Calculated properties

At the HSE06@PBE level, 2H-aluminum nitride (+1.5% [11-20] uniaxial strain, lateral dimensions fixed) shows a calculated direct band gap of 5.339 eV. Experiment gives unstrained AlN (2H, P63mc) a band gap of 6.2 eV (direct). According to r²SCAN, α′-InAg3 (Pm-3m) (-1% (001) biaxial strain) (remark: doubtful) has a density of electronic states g(E) within roughly 0.2 eV on either side of the Fermi level of 0.285 states/eV per atom. According to PET-OMAD-S (machine-learned potential), rock-salt barium telluride has a mean atomic volume of 41.9 Å3/atom. When it is measured, the volume is 42.62 Å³/atom (diffraction). According to MACE-MPA-0 (machine-learned potential), NbZrC2 (P4/nmm) ((2+2) SL) has a mean atomic volume of 12.3 Å3/atom. At the r²SCAN level, B2 ruthenium aluminide (Pm-3m) (+2.4% (001) biaxial strain) shows an in-plane ρ0 × λ (⊥ c) of 6.030 10⁻¹⁶ Ω m², an out-of-plane (c-axis) ρλ product of 5.247 10⁻¹⁶ Ω m² and an average in-plane stress (σxx + σyy)/2 (tensile > 0) of 7.857 GPa. At the GGA-PBEsol level, GaBAs2 (P-4m2) shows an a-axis length of 3.648 angstrom, a lattice parameter c of 5.359 angstrom, a mass per unit volume of 5.363 g/cm^3, an average nearest-neighbour interatomic distance of 2.210 angstrom, a shortest As–X distance (X in the first shell) of 2.150 angstrom and a longest As–X distance (X = first-shell neighbor) of 2.388 angstrom. At the GGA-PBEsol level, reidite (zirconium silicate) (I4_1/a) shows a bulk modulus B0 of 244 GPa. As measured, ZrSiO4 (zircon, I41/amd) has a bulk modulus of 224.9 GPa (single crystal, 300 K, single-crystal X-ray diffraction in diamond-anvil cell). According to GGA-PBEsol, zinc-blende BP (F-43m) has an elastic stiffness c44 of 188.2 GPa, a Poisson's ratio (Voigt–Reuss–Hill average) of 0.134, a Vickers hardness (empirical model) of 24.70 GPa, an aggregate compressional wave velocity VP of 11.36 km s⁻¹, a speed of sound (shear waves, polycrystal) of 7.380 km s⁻¹ and a Debye temperature from elastic wave velocities of 1066 K. When it is measured, the C44 is 160 GPa (zincblende, 298 K, Brillouin scattering), the Poisson's ratio is 0.19, the Knoop hardness is 3200 kgf/mm², or 31.38 GPa (cubic, 298 K) and the Debye temperature is 985 K. At the PBE0@PBE level, BaAlGeH (P3m1) (remark: doubtful: the step to a band edge, which was taken from another method's bands, may not hold here) shows a calculated band gap of 1.66 eV. According to RPBE, strontium digermanide (SrGe2) (P6/mmm) has a mean atomic volume of 27.7 Å3/atom. Measurements on SrGe2 (P-3m1) find a volume of 25.11 Å³/atom (diffraction). According to r²SCAN, TiHf2C3 (P-3m1) has a lowest Γ-point phonon frequency excluding acoustic modes (imaginary reported as negative) of 120.4 cm^-1, a phonon-limited basal-plane resistivity at 300 K of 14.62 micro-ohm cm, a ρph(300 K) along c of 13.50 micro-ohm cm, a λ of 0.211 and an average distance an electron travels between collisions at 300 K of 20.82 nm. According to GFN1-xTB (tight binding), wurtzite silicon carbide (-1.6% (11-20) biaxial strain) has a mean atomic volume of 11.1 Å3/atom. Measurements on unstrained SiC (P63mc) find a volume of 10.34 Å³/atom (diffraction). At the BLYP level, Al2BSb3 (P3m1) shows a mean atomic volume of 28.2 Å3/atom. According to GGA-PBE, WTiN2 (P-6m2) has a formation energy per atom of -1.02 eV/atom. According to PET-OMAD-S (machine-learned potential), AlBAs2 (P-4m2) has a lattice thermal conductivity (κxx + κyy + κzz)/3 at 300 K of 77.68 W/m-K, a lattice thermal conductivity perpendicular to the c axis at 300 K of 84.13 W/m-K, a c-axis component of the lattice thermal conductivity tensor at 300 K of 64.78 W/m-K and a mean phonon thermal conductivity κph at 300 K, excluding phonon-isotope scattering of 78.79 W/m-K. At the GGA-PBEsol level, zinc-blende gallium phosphide shows a hole effective mass (harmonic mean over directions) of 0.205 m_0, a Voigt–Reuss–Hill shear modulus of 52.70 GPa, a Young's modulus (Voigt–Reuss–Hill average) of 130.9 GPa, an elastic stiffness c11 of 134.1 GPa and an elastic stiffness c12 of 59.87 GPa. When GaP (F-43m) is measured, the hole mass is 0.67 m_e (300 K), the shear modulus is 58 GPa (zincblende, isotropic polycrystal average), the Young's modulus is 140 GPa, the C11 is 140.5 GPa (cubic) and the C12 is 62.1 GPa (298 K).